## SnIn2LiSr in I4mm, No. 107
TASK results
density of states within about 0.4 eV of the Fermi level: 0.143 states/eV per atom

## Pd2LaSbP in P4/nmm, No. 129
r2SCAN results
volume: 21 Å³ per atom

## KCsCAs2 in C2/m, No. 12, 4 + 4 superlattice
r2SCAN results
remark: doubtful
hole mass (harmonic mean over directions): 1.192 m_e

## ZnPbSe2, 2D slab
r2SCAN+rVV10 results
remark: doubtful
ionization energy: 3.3 eV

## GaHf2C in R3m, No. 160
r2SCAN+SOC results
formation energy: -0.8 eV per atom

## ordered Ba0.5Sr0.5Ni3 in R-3m, No. 166, 1 + 1 superlattice
MS-PBEl results
remark: doubtful
density of states within about 0.4 eV of the Fermi level: 1.151 states/eV per atom

## VZrCN in Pmma, No. 51
SevenNet-0 (machine-learned potential) results
elastic Debye temperature: 596.8 K

## Pd3Cu3Co2 in Pmmm, No. 47, 1 + 1 superlattice
r2SCAN results
formation energy: 0.0 eV per atom

## silicon disulfide (SiS2), 2D slab, two layers, turned 180°, S over a deeper S
HSE06+D3 results
electron affinity: 4.8 eV

## CaLaTeSe in P4/mmm, 1 + 1 superlattice
vdW-DF-cx results
density of states within about 0.4 eV of the Fermi level: 0.375 states/eV per atom

## rhombohedral BTO
r2SCAN results
volume: 13 Å³ per atom
observed: volume 12.84 Å³/atom (diffraction)

## NbSeS in P3m1, 4 + 4 superlattice
LDA results
density of states within about 0.4 eV of the Fermi level: 0.540 states/eV per atom

## CoPt2Mo in Cmcm, No. 63
PBEsol results
magnetic moment: 0.2 μB per atom

## MnAsTe2 in R-3m, No. 166, 4 + 4 superlattice
PBEsol results
formation energy: 0.1 eV per atom

## Al2ZnCoSc4 in R-3m, No. 166
SevenNet-0 (machine-learned potential) results
shear modulus (Hill average): 20.04 GPa
Young's modulus (Hill average): 55.10 GPa
elastic constant C11: 102.4 GPa
elastic constant C12: 58.89 GPa
elastic constant C13: 55.42 GPa
elastic constant C33: 116.6 GPa

## FeCu3Se2S2 in Cmm2, No. 35, 1 + 1 superlattice
SevenNet-l3i5 (machine-learned potential) results
volume: 21 Å³ per atom

## Pt2FeMg in Pmmm, No. 47
MS-PBEl results
magnetic moment: 0.9 μB per atom

## Pt6PdCoSi2Ge2 in Pm, No. 6, 1 + 1 superlattice
PET-OMat-S (machine-learned potential) results
shear modulus (Hill average): 31.52 GPa
Young's modulus (Hill average): 88.97 GPa
highest zone-centre vibration of the computed cell: 408.8 cm⁻¹
Poisson's ratio (Hill average): 0.411
longitudinal speed of sound in a polycrystal: 3.844 km/s
transverse speed of sound in a polycrystal: 1.493 km/s

## GaIrSi in P2/m, No. 10, 1 + 1 superlattice
r2SCAN results
formation energy: -0.4 eV per atom

## germanium(IV) sulfide (GeS2) in P4_2/nmc, No. 137
r2SCAN+D3(BJ) results
formation energy: -0.4 eV per atom
observed: GeS2 (phase not stated): formation enthalpy -125.4 kJ/mol (298 K)

## ordered IrSnSe0.5S0.5 in Pc, No. 7, 2 + 2 superlattice
PET-OMat-S (machine-learned potential) results
shear modulus (Hill average): 67.17 GPa
Young's modulus (Hill average): 169.5 GPa
highest zone-centre vibration of the computed cell: 369.9 cm⁻¹
Poisson's ratio (Hill average): 0.261
longitudinal speed of sound in a polycrystal: 4.533 km/s
transverse speed of sound in a polycrystal: 2.576 km/s

## GaRhMo3V3 in R-3, No. 148, 2 + 2 superlattice
PBEsol results
density of states within about 0.4 eV of the Fermi level: 1.075 states/eV per atom

## ordered Hg0.5Cd0.5Se in I-42d, No. 122
HSE06 results
electron effective mass: 0.05 electron masses

## CuPdTe2Se2 in P2/m, No. 10, 1 + 1 superlattice
r2SCAN results
formation energy: -0.1 eV per atom